Computed values

crystal  symmetry  system  theory  remark  result  experimental value
SrNbSbS6  P312  uniaxially strained by +1.5% along [0001]  DFT-LDA  -  volume 24.3 Å3/atom  -
zinc-blende AlN  -  -  DFT (r2SCAN)  -  theoretical E_gap 3.98 eV  band gap 5.34 eV (zinc blende, indirect)
KNaGeF6  F-43m  (001) in-plane biaxial strain of -1.5%, no out-of-plane cell relaxation  GW (G₀W₀@PBE)  -  theoretical E_gap 10.47 eV  -
ordered Sn0.25Ge0.75Se  C2/m  -  r²SCAN+rVV10  doubtful: it includes the strain energy of another functional's geometry  ΔHf -0.22 eV atom⁻¹  -
Ti3TaIrCu5  Amm2  at 8 gigapascals  vdW-DF-C09  -  N(E) within ~0.2 eV of EF 0.512 states/eV per atom  -
Gd2AuSb4  P-4m2  -  SevenNet-0 (machine-learned potential)  -  elastic stiffness constant C44 10.08 GPa; Poisson's ratio (Voigt–Reuss–Hill average) 0.406; polycrystalline longitudinal elastic wave velocity vl 3.085 km s⁻¹; transverse acoustic velocity vT in polycrystalline form 1.229 km s⁻¹; Debye temperature from elastic constants 137.9 K  -
As4S3Se3  -  sheet  PBE+D4  doubtful  E_vac − E_CBM 4.35 eV  -
1T-SnS2  -  (0001) in-plane biaxial strain of +1.6%, no out-of-plane cell relaxation  PBE+D3(BJ)  -  lowest zone-center optical phonon frequency (negative if imaginary) 193.1 cm⁻¹; direction-averaged optical dielectric constant 8.039  unstrained SnS2 (P-3m1): electronic permittivity 5.7 (along c)
La2NiIn5Ga5  I-4m2  -1.6% isotropic strain within the (001) plane  WC  -  N(E) within ~0.4 eV of EF 0.395 states/eV per atom  -
HfMoP2  Imm2  uniaxially strained by -3.6% along [100]  DFT (PBE)  -  length of lattice vector a 3.147 angstrom; cell length b 3.470 angstrom; unit cell dimension c 11.73 angstrom; density ρ 8.723 g cm⁻³; mean nearest-neighbour distance 2.496 angstrom; d_min(Hf–first shell) 2.588 angstrom  -
tetragonal perovskite KNbO3  -  +2.4% strain along the [100] axis, no transverse cell relaxation  hybrid DFT (HSE06)  -  theoretical lowest direct bandgap 3.658 eV  -
ordered Hf0.125Ti0.875Si  Pm  -  DFT (PBEsol)  -  N(E) within ~0.4 eV of EF 0.388 states/eV per atom  -
Co  Fd-3m  -  DFT-LDA  doubtful  transverse acoustic velocity vT in polycrystalline form 3.059 km s⁻¹; Debye temperature from elastic constants 466.3 K  Co (P63/mmc): transverse speed of sound 3000 m/s; Co (phase not stated): Debye temperature 445 K (limit as T approaches 0 K)
AgAuF4  I4/mcm  (001) in-plane biaxial strain of +2%, no out-of-plane cell relaxation  DFT (r2SCAN)  -  E_strained − E_unstrained 2.451 meV per atom; average of the two in-plane principal stresses (tension taken as positive) 1.948 GPa  -
GaTe  -  nanosheet, uniaxial strain of +3% in the sheet plane, transverse to the shortest primitive vector  DFT (PBEsol)  -  E_strained − E_unstrained 4.920 meV per atom; uniaxial stress (tension positive) 1.607 N/m  -
Y2GaAlN4  Imma  ordering with Imma symmetry, 46% of pairs unlike  DFT-LDA  -  volume 11.3 Å3/atom  -
CsO3Cl  R3m  at the lattice parameters of RbO3Cl  r²SCAN+D4  -  theoretical E_gap 5.47 eV  -
Ge2ZrNbO6  Amm2  -  DFT (PBE)  -  theoretical E_gap 0.00 eV  -
B20 CoGe  P213  -  PW91  doubtful: it includes the strain energy of another functional's geometry  ΔHf -0.17 eV atom⁻¹  -
TaS2  -  nanosheet, biaxial in-plane strain ε = -1%  DFT-LDA  -  N(E) within ~0.2 eV of EF 0.752 states/eV per atom  -
Bi2Sb2Te3Se3  -  nanosheet  DFT (PBE)  -  theoretical lowest direct bandgap 0.793 eV  -
MgAl2CSi  P3m1  at 3 gigapascals  rSCAN  -  N(E) within ~0.2 eV of EF 0.132 states/eV per atom  -
PdPtGe2  P4mm  started as P4mm  MACE-MPA-0 (machine-learned potential)  -  volume 16.0 Å3/atom  -
CsTiOSe  Pmm2  -  MACE-MPA-0 (machine-learned potential)  without LO-TO splitting  ω_max(Γ) 347 cm⁻¹  -
ordered SnS1.5Se0.5  P3m1  +1% isotropic strain within the (0001) plane  GW (G₀W₀@PBE)  -  theoretical E_gap 1.39 eV  -
Al4Bi2AsSb  P-42m  -  HSE06@PBE  -  theoretical E_gap 0.92 eV  -
Cs4GaTaCl12  R-3m  -  HSE03  -  theoretical E_gap 2.12 eV  -
Mn2B2C  Cmcm  -  DFT (PBE)  -  maximum site-projected spin moment 2.880 Bohr magnetons  -
BaEuTi2O6  P4/mmm  -  DFT (PBEsol)  -  ΔHf -3.26 eV atom⁻¹  -
InBAl2As4  Pm  uniaxially strained by -2.4% along [100]  r²SCANh  -  theoretical E_gap 1.28 eV  -
ordered Sn0.5Ge0.5  P3m1  -  rSCAN  -  N(E) within ~0.2 eV of EF 0.477 states/eV per atom; average band velocity magnitude at EF 10.06 10⁵ m/s  -
InGa3PAs3  Pmm2  +3% uniaxial strain along [010]  HSE03  -  theoretical E_gap 0.64 eV  -